First-principles data

| Crystal | Space group | System | Method | Remark | Result | observed |
|---|---|---|---|---|---|---|
| AgCuCd intermetallic | Imma, orthorhombic | -1.5% [001] uniaxial strain | PET-OMat-S (machine-learned potential) | - | elastic strain energy 0.460 meV/atom; σ (uniaxial, tension positive) -0.596 GPa | - |
| Ni3Ga | Pm-3m | - | CHGNet 0.3.0 (machine-learned potential) | - | Hill-averaged shear modulus GH 34.61 GPa; polycrystalline Young's modulus (Hill) 97.46 GPa; elastic tensor component C11 200.3 GPa; elastic tensor component C12 164.1 GPa; elastic tensor component C44 53.39 GPa; Poisson's ratio (Voigt–Reuss–Hill average) 0.408 | C11 = 191.1 GPa (rectangular parallelepiped resonance), C12 = 123.2 GPa (rectangular parallelepiped resonance), C44 = 107.5 GPa (rectangular parallelepiped resonance) |
| W₃Mo intermetallic | P2/m, monoclinic | -1.5% [100] uniaxial strain | DFT (PBEsol) | doubtful | elastic strain energy 4.509 meV/atom | - |
| zeta-Nb₂O₅ | - | -1% [100] uniaxial strain | SevenNet-0 (machine-learned potential) | - | mean atomic volume 12.7 Å³ per atom | unstrained Nb2O5 (C2/c): volume = 11.91 Å³/atom (diffraction) |
| Ga₆P₅As | P3m1, trigonal | - | PBE+D3 | - | average electron effective mass 0.10 m₀ | - |
| barium titanium oxide BaTiO₃ | I4/m, tetragonal | - | DFT (PBE) | doubtful | direction-averaged hole mass mh (harmonic mean) 2.521 m₀ | - |
| tantalum aluminum carbide Ta₅AlC₆ | Pmmm, orthorhombic | - | PET-MAD-S 1.6 (machine-learned potential) | - | lowest optical phonon frequency at Γ (imaginary shown as negative) 88.28 1/cm | - |
| m-HfO₂ | - | (010) in-plane biaxial strain of +1% | DFT (r2SCAN) | - | theoretical Eg 4.56 eV | unstrained HfO2 (monoclinic, P21/c): band gap = 5.7 eV |
| Sb₂Se₂Te | - | 2D sheet | DFT (PBE) | doubtful | ionisation energy 5.01 eV | - |
| GaAlAs2 | Cm | +2% biaxial strain in the (001) plane | GLLB-SC | - | theoretical Eg 1.28 eV | - |
| magnesium zinc tin oxide Mg₃ZnSn₂O₈ | R3̄m, rhombohedral | - | PBEsol+D3(BJ) | - | mean atomic volume 11.2 Å³ per atom | - |
| Ca₂OCl₂ | Cmmm, orthorhombic | - | DFT (r2SCAN) | - | theoretical density 2.666 g/cm3; mean distance to the closest neighbouring atom 2.559 Å; lattice constant a 5.103 Å; b-axis length 12.37 Å; c-axis lattice parameter 3.298 Å; average distance from the Ca site to its 2 nearest neighbors 2.264 Å | - |
| Mo₂Ag₂Cu intermetallic | I4mm, tetragonal | +4.5% [100]/[001] shear strain | SevenNet-l3i5 (machine-learned potential) | - | elastic strain energy 8.354 meV/atom; stress in shear 3.850 GPa | - |
| Ba2Cd2BiAsF2 | P4mm | - | DFT (PBE) | - | theoretical direct gap Eg,dir 0.482 eV | - |
| Fe₆CoNi₅ intermetallic | P4/mmm, tetragonal | +3% (001) biaxial strain, out-of-plane dimension fixed | DFT (PBEsol) | - | total magnetic moment per atom 1.69 μ_B/atom | - |
| zirconium molybdenum oxide ZrMo₂O₈ | C2/c, monoclinic | (010) in-plane biaxial strain of -3% | DFT (PBE) | - | lattice constant a 11.09 Å; b-axis length 8.516 Å; c-axis lattice parameter 7.330 Å; theoretical density 4.670 g/cm3; mean distance to the closest neighbouring atom 1.831 Å; distance from oxygen to the closest atom in its first coordination shell 1.676 Å | ZrMo2O8 (C2/c): a = 11.433, b = 7.935, c = 7.46 Å (single crystal, single-crystal diffraction, on the paper's own axes); unstrained ZrMo2O8 (monoclinic, C2/c): density = 4.771 g/cm³ (powder, X-ray density, X-ray diffraction) |
| SnReS₂Se₂ | - | 2D sheet | DFT (PBE) | doubtful | work function Φ 5.15 eV | - |
| alpha-MnTe | P63/mmc | +1.6% biaxial strain in the (0001) plane | DFT (LDA) | - | mean atomic volume 18.6 Å³ per atom | unstrained MnTe (P63/mmc): volume = 25.20 Å³/atom (diffraction) |
| hafnium titanium nitride Hf₄TiN₅ | C2/m, monoclinic | - | DFT (PBEsol) | - | distance from hafnium to the closest atom in its first coordination shell 2.184 Å; longest Hf–neighbour distance in the first coordination sphere 2.276 Å | - |
| potassium bromide KBr | Fm3̄m, cubic | keeping the KI lattice | DFT (r2SCAN) | - | theoretical direct gap Eg,dir 4.543 eV | unstrained KBr (rock salt, Fm-3m): band gap = 7.4 eV (mostly low-temperature values) |
| Bi₂Sb₄Se₆Te₃ | - | 2D sheet, biaxially strained in plane by +1.2% | DFT (PBE) | - | mean distance to the closest neighbouring atom 2.903 Å; thickness t measured between outermost atomic centres 7.186 Å; distance from tellurium to the closest atom in its first coordination shell 3.192 Å; longest Te–neighbour distance in the first coordination sphere 3.254 Å | - |
| SrCaAsBr | P4/mmm, tetragonal | - | PET-MAD-S 1.6 (machine-learned potential) | - | mean atomic volume 29.4 Å³ per atom | - |
| cadmium sulfide CdS | P6₃mc, hexagonal | - | DFT (PBEsol) | doubtful | εs 9.7 | CdS (wurtzite, P63mc): static permittivity = 8.7 (298 K, clamped) |
| Co₂Pd₂SiGe | P3m1, trigonal | -2.25% [0001] uniaxial strain | DFT (PBEsol) | - | electronic DOS in a window of about ±0.2 eV centered on the Fermi energy 0.676 states/eV per atom; elastic strain energy 2.140 meV/atom; σ (uniaxial, tension positive) -2.318 GPa | - |
| Ga₂TeS | R3̄m, rhombohedral | (101̄0) in-plane biaxial strain of -0.5% | DFT (PBEsol) | - | electronic DOS in a window of about ±0.2 eV centered on the Fermi energy 0.410 states/eV per atom; average band velocity magnitude at EF 8.598 10⁵ m/s; elastic strain energy 0.453 meV/atom; average in-plane normal stress (+ tensile, − compressive) -0.514 GPa | - |
| GeSi4 | R3m | -1.5% biaxial strain in the (0001) plane | DFT (PBEsol) | doubtful: the gap is so narrow that the bands may be inverted | direction-averaged hole mass mh (harmonic mean) 0.194 m₀ | - |
| lead strontium fluoride PbSrF₄ | R3̄m, rhombohedral | - | PW91 | - | direction-averaged hole mass mh (harmonic mean) 5.132 m₀ | - |
| HfTi₂CN₂ | P3̄m1, trigonal | - | DFT (PBEsol) | - | theoretical Eg 0.00 eV | - |
| yttrium scandium indium nitride YSc₂In₂N₅ | Immm, orthorhombic | - | SevenNet-0 (machine-learned potential) | - | B0 175 GPa | - |
| fergusonite LaNbO4 | C2/c | -1.5% biaxial strain in the (001) plane | CHGNet 0.3.0 (machine-learned potential) | - | elastic strain energy 1.793 meV/atom; average in-plane normal stress (+ tensile, − compressive) -1.344 GPa | - |
| Hg₄SeTe₂S | Aem2, orthorhombic | - | DFT (PBEsol) | - | energy measured from that of the Pm ordering with an unlike-pair fraction of 46% -0.718 meV/atom | - |
| cesium yttrium cadmium selenide CsYCdSe₃ | Cmcm, orthorhombic | +2.4% [010]/[001] shear strain | DFT (PBEsol) | - | direction-averaged hole mass mh (harmonic mean) 0.443 m₀; elastic strain energy 0.399 meV/atom; stress in shear 0.179 GPa | - |